Calculated properties

[r2SCAN] rhombohedral Sn3CdSe4 in R-3m, No. 166, ordered R3m structure with 12% unlike-atom pairs: average volume per atom = 26.2 Å^3/atom
[optB88-vdW] MgScPt4Si2 in Amm2 (remark: doubtful: it includes the strain energy of another functional's geometry): enthalpy of formation = -0.93 eV per atom
[PBEsol] Ru3MoN2 in P3m1, on the lattice of Ta3MoN2: calculated band-gap energy = 0.00 eV
[r2SCAN] rhombohedral InAlMgGeO6 in R3, No. 146, using the MgAlInSnO6 cell parameters: harmonic average of the effective mass of holes over crystal directions = 2.083 m_0
[HSE06] tetragonal Pd4W in I4/m, No. 87 (remark: doubtful: it includes the strain energy of another functional's geometry): enthalpy of formation = -0.14 eV per atom
[HSE06] MgZn4O5 in Immm: conduction-band effective mass = 0.25 m_0
[PET-MAD-S 1.6 (machine-learned potential)] tetragonal Ga5PtRu4 in P4/mmm, No. 123: compression modulus = 187 GPa
[MACE-MPA-0 (machine-learned potential)] orthorhombic ordered Ta2.5Nb2.5Mn in Pmm2, No. 25, ordered Pmm2 structure with 41% unlike-atom pairs: enthalpy of formation = -0.03 eV per atom
[optPBE-vdW] ScMnGe in I4/mmm: net magnetic moment μ = 0.55 μB/atom
[optB88-vdW] monoclinic NiCo7Ge4 in C2/m, No. 12 (remark: doubtful: it includes the strain energy of another functional's geometry): enthalpy of formation = -0.09 eV per atom
[r2SCAN] rock-salt cadmium oxide: average volume per atom = 13.2 Å^3/atom [measured: volume = 12.94 Å³/atom (diffraction)]
[PBEsol+DMFT] orthorhombic Ni2Mg in Pnma, No. 62: highest long-lived on-site d-electron moment in the paramagnetic (PM) phase = 0.153 μB, max. instantaneous d moment = 0.947 μB, quasiparticle mass enhancement 1/Z = 1.732
[r2SCAN+SOC] trigonal PtNi2 in P-3m1, No. 164: net magnetic moment μ = 0.59 μB/atom
[PET-OMat-S (machine-learned potential)] orthorhombic Zn6Ir3Ta2Hf in Cmm2, No. 35: compression modulus = 133 GPa
[MACE-MPA-0 (machine-learned potential)] KAu2P in I-42d, -0.75% biaxial strain in the (001) plane (remark: doubtful): average volume per atom = 31.3 Å^3/atom
[PBEsol] rhombohedral Ga6InN7 in R3, No. 146: harmonic average of the effective mass of holes over crystal directions = 0.304 m_0
[r2SCAN] monoclinic indium niobate in C2/c, No. 15: average volume per atom = 11.6 Å^3/atom [measured: InNbO4 (P2/c): volume = 11.96 Å³/atom (diffraction)]
[LDA] tetragonal AuLiSr2O4 in P4/mmm, No. 123: enthalpy of formation = -2.38 eV per atom
[AM05] tetragonal SnZnIn2Se4 in I-42m, No. 121: average volume per atom = 25.8 Å^3/atom
[r2SCAN] hexagonal Cr5Ge3C in P63/mcm, No. 193 (remark: doubtful: it includes the strain energy of another functional's geometry): enthalpy of formation = 0.08 eV per atom
[r2SCAN] rhombohedral In2ScKBr6 in R3, No. 146, ordered R3 structure with 70% unlike-atom pairs (remark: doubtful: a label or description may not fit the structure that was computed): energy relative to the R3 ordering with 100% unlike pairs = 1.414 meV atom⁻¹
[PBEsol+DMFT] tetragonal GaMnCo2 in P4/mmm, No. 123, ordered P4/mmm structure with 67% unlike-atom pairs: highest long-lived on-site d-electron moment in the paramagnetic (PM) phase = 3.400 μB, max. instantaneous d moment = 3.589 μB
[r2SCAN] tetragonal CuPd2Mo in I4/mmm, No. 139: average volume per atom = 14.1 Å^3/atom
[MS-PBEl] orthorhombic Al4IrNiLu2 in Amm2, No. 38, +3% (010) biaxial strain, out-of-plane dimension fixed: DOS within ~0.2 eV of EF = 0.494 states/eV per atom